- KNaIn2Te4 (I422): PBEsol mean atomic volume 31.7 A^3/atom
- cubic KCdF3 (Pm-3m): r2SCAN mean atomic volume 16.9 A^3/atom; vs lab value: KCdF3 (Pnma): volume 16.13 Å³/atom (diffraction)
- Mn2Mg5O8 (Immm, no. 71): r2SCAN mean atomic volume 10.0 A^3/atom
- AgBiTe2 (silver bismuth ditelluride) (P4/mmm, no. 123): r2SCAN+rVV10 mean atomic volume 29.3 A^3/atom; vs lab value: AgBiTe2 (P-3m1): volume 29.89 Å³/atom (diffraction)
- Ca3NF3 (Pm-3m, no. 221): r2SCAN mean atomic volume 15.6 A^3/atom
- Na4SiO4 (tetrasodium orthosilicate) (P-43n, no. 218): HSE06 mean atomic volume 12.2 A^3/atom; vs lab value: Na4SiO4 (P-1): volume 12.71 Å³/atom (diffraction)
- FeO (Ama2): r2SCAN+U mean atomic volume 10.1 A^3/atom; vs lab value: FeO (R-3m): volume 10.04 Å³/atom (12 K, diffraction)
- OsTiP (P-62m, no. 189): r2SCAN mean atomic volume 13.8 A^3/atom
- EuCe2BaO6 (R3, no. 146): r2SCAN mean atomic volume 17.1 A^3/atom
- cubic strontium titanium oxide: r2SCAN mean atomic volume 11.9 A^3/atom; vs lab value: volume 11.85 Å³/atom (diffraction)
- NiCl3 (nickel(III) chloride) (P-1, no. 2): r2SCAN+rVV10 mean atomic volume 20.7 A^3/atom
- Ba3Si2B6O16 (P-1, no. 2): r2SCAN mean atomic volume 11.6 A^3/atom; vs lab value: volume 11.49 Å³/atom (298 K, diffraction)
- RhO2H (rhodium(III) oxide hydroxide) (P212121, no. 19): r2SCAN mean atomic volume 8.2 A^3/atom
- LuCuAs2 (P4/nmm): r2SCAN mean atomic volume 17.9 A^3/atom
- SnPt5La (R-3m, no. 166): r2SCAN mean atomic volume 18.8 A^3/atom
- Gd3LaO4Cl4 (Amm2, no. 38): r2SCAN mean atomic volume 18.0 A^3/atom
- NaMnF3 (sodium trifluoromanganate) (Pnma, no. 62): r2SCAN+U mean atomic volume 12.6 A^3/atom; vs lab value: volume 12.76 Å³/atom (diffraction)
- SnCs4SeCl4 (P-1, no. 2): r2SCAN+rVV10 mean atomic volume 34.0 A^3/atom
- Er2LiNaTe4 (R-3m, no. 166): optB86b-vdW mean atomic volume 29.2 A^3/atom
- UTh3O8 (R-3m, no. 166): r2SCAN+U mean atomic volume 14.4 A^3/atom
- CrNbO4 (Pnc2): r2SCAN+rVV10 mean atomic volume 10.6 A^3/atom
- Au4CsGe (Cmcm, no. 63), nonmagnetic calculation: r2SCAN mean atomic volume 24.0 A^3/atom
- PbHgCa2 (Fm-3m, no. 225): r2SCAN mean atomic volume 28.5 A^3/atom
- TaAuS3 (Cmcm, no. 63): r2SCAN mean atomic volume 18.6 A^3/atom